DFT results

Formula & Symmetry & System & Theory & Remark & Result & measured \\
\hline
SrSc2SnO6 & R32 & - & rigid-ion Morse (force field) & - & mean atomic volume 13 A^3/atom & - \\
Al2BiLuO6 & R3, no. 146 & (0001) plane strained biaxially by -1.2% & GGA-PBEsol & - & conduction-band effective mass 0.43 m_e & - \\
CuCo2 & I4/mmm, no. 139 & - & EAM (force field) & - & mean atomic volume 11 A^3/atom & - \\
IrMnBaAs2 & I-4m2, no. 119 & - & SevenNet-0 (machine-learned potential) & - & mean atomic volume 22 A^3/atom & - \\
HfPtSSe3 & Pm & - & HSE06@PBE & - & theoretical bandgap 0.6 eV & - \\
GeAs2S4 & Pnma, no. 62 & - & PET-MAD-S 1.6 (machine-learned potential) & - & mean atomic volume 24 A^3/atom & - \\
Cu2H2OS & Pm, no. 6 & - & r²SCAN+rVV10 & - & theoretical direct band gap 0.238 eV & - \\
Se & Pm-3m & - & GGA-PBE & - & B0 71 GPa & Se (phase not stated): bulk modulus = 9.1 GPa (measurement temperature between 1 and 300 K) \\
ordered In1.5Ga0.5S3 & R3, no. 146 & - & PBE+D3(BJ) & - & formation energy per atom -0.6 eV atom⁻¹ & - \\
ScN & P63mc, no. 186 & with the lattice vectors of InN & GGA-PBEsol & - & min. optical phonon freq. at Γ (imag. as negative) 170.2 cm⁻¹; orientationally averaged electronic relative permittivity εr,∞ 6.556; orientationally averaged refractive index in the long-wavelength limit 2.561; ne − no 0.068 & ScN (Fm-3m): electronic permittivity = 8.3 (film, spectroscopic ellipsometry); unstrained ScN (Fm-3m): refractive index = 2.46 \\
Co3InPbS2 & R-3m & - & GGA-PBEsol & - & formation energy per atom -0.4 eV atom⁻¹ & - \\
ordered Hf0.5Ti0.5N & P-6m2, no. 187 & - & r²SCAN & doubtful: it includes the strain energy of another functional's geometry & formation energy per atom -1.9 eV atom⁻¹ & - \\
Ca2ZnO3 & P-6m2 & - & rigid-ion Morse (force field) & - & min. optical phonon freq. at Γ (imag. as negative) -88.54 cm⁻¹ & - \\
Zr3GeO8 & I-42m & +1.6% biaxial strain in the (001) plane & GGA-PBE & - & ΔE vs. the undeformed cell 7.594 meV per atom; average in-plane normal stress (+ tensile, − compressive) 6.983 GPa & - \\
PtNiPd2Ge4 & Pm, no. 6 & - & GGA-PBEsol & - & density of states within about 0.2 eV of the Fermi energy 0.315 states/eV per atom & - \\
ZnS & P6422, no. 181 & - & PBE+D3(BJ) & without LO-TO splitting & highest Γ-point phonon frequency 335 cm⁻¹ & ZnS (F-43m): highest zone-centre phonon = 277.5 cm⁻¹ (16 K, Raman scattering) \\